Simulation summary

LiNbCl6 (space group R3) / r2SCAN+rVV10 / cell volume per atom: 24 Å³ per atom
Mg2Cd3Pb4 (space group P4/nmm) / r²SCAN / cell volume per atom: 26 Å³ per atom
orthorhombic sulfur monobromide (S₂Br₂) (space group Aea2) / r2SCAN+D4 / cell volume per atom: 31 Å³ per atom [measured: volume = 30.02 Å³/atom (diffraction)]
monoclinic RbCoO₂ (space group P2₁) / r2SCAN+U / cell volume per atom: 16 Å³ per atom